First-principles data

formula; theory; net magnetic moment [μB per atom]; measured
kagome Fe₃Sn₂; BEEF-vdW; 1.3; net moment = 1.18 μB/atom (roughly, at 5 K)